Computed values

Formula  Space group  System  Method  Remark  Result  lab value
Mg2ZnO3  I4/mmm  +1.5% biaxial strain in the (001) plane  DFT-PBEsol  -  electron band mass 0.29 m₀  -
ScAu  Pm-3m  -  DFT-PBEsol  -  density of states within about 0.2 eV of the Fermi energy 0.764 states/eV per atom; average Fermi velocity 5.208 10⁵ m/s; Hill-averaged shear modulus GH 45.72 GPa; Hill-averaged Young's modulus 121.4 GPa; elastic stiffness constant C11 161.1 GPa; elastic stiffness constant C12 95.35 GPa  -
ScInAlN3  P3m1, no. 156  -  DFT (LDA)  -  electron band mass 0.53 m₀  -
bütschliite K2CaC2O6  -  -  DFT-PBEsol  -  lowest zone-center optical phonon frequency (negative if imaginary) 66.44 cm⁻¹  -
alpha-Sn  Fd-3m  -  DFT-PBE  -  volume per atom 37 Å³/atom  volume = 34.19 Å³/atom (diffraction)
cubic Li3Sb  -  +1.6% (001) biaxial strain  DFT (LDA)  -  volume per atom 17 Å³/atom  unstrained Li3Sb (Fm-3m): volume = 17.75 Å³/atom (diffraction)
O3-NaRhO2  R-3m  -  DFT-PBE  doubtful  reciprocal of the direction-averaged inverse hole effective mass 6.153 m₀  -
wurtzite BP  -  +0.8% (11-20) biaxial strain  GFN1-xTB (tight binding)  -  volume per atom 12 Å³/atom  unstrained BP (F-43m): volume = 11.77 Å³/atom (diffraction)
Pd2Cd3  P-3m1, no. 164  -  DFT-PBEsol  -  elastic stiffness constant C33 192.3 GPa; elastic stiffness constant C44 17.58 GPa; VRH Poisson's ratio 0.390; polycrystalline longitudinal sound velocity 3.768 km/s; aggregate shear-wave velocity VS 1.603 km/s; elastic-constant Debye temperature TD 201.3 K  -
RhIrAl2  P4/mmm  -  DFT (LDA)  -  density of states within about 0.2 eV of the Fermi energy 0.252 states/eV per atom; average Fermi velocity 4.711 10⁵ m/s  -
ordered In0.5Ga0.5N  P-4m2, no. 115  uniaxially strained by -1.2% along [001]  PBEsol on HSE06 bands+SOC  -  orientation-averaged electron mobility at 300 K 2803 cm²/(V s); electron mobility along the stress direction at 300 K 2636 cm²/(V s); mean electron mobility transverse to the applied stress at 300 K 2886 cm²/(V s); hole mobility at 300 K averaged over x, y and z 117.3 cm²/(V s); 300 K mobility of holes in the loading direction 101.9 cm²/(V s); mean transverse hole mobility μh (⊥ loading axis, T = 300 K) 125.0 cm²/(V s)  -
cubic BAs  F-43m  +2% biaxial strain in the (001) plane  GFN1-xTB (tight binding)  -  volume per atom 13 Å³/atom  unstrained BAs (F-43m): volume = 13.63 Å³/atom (diffraction)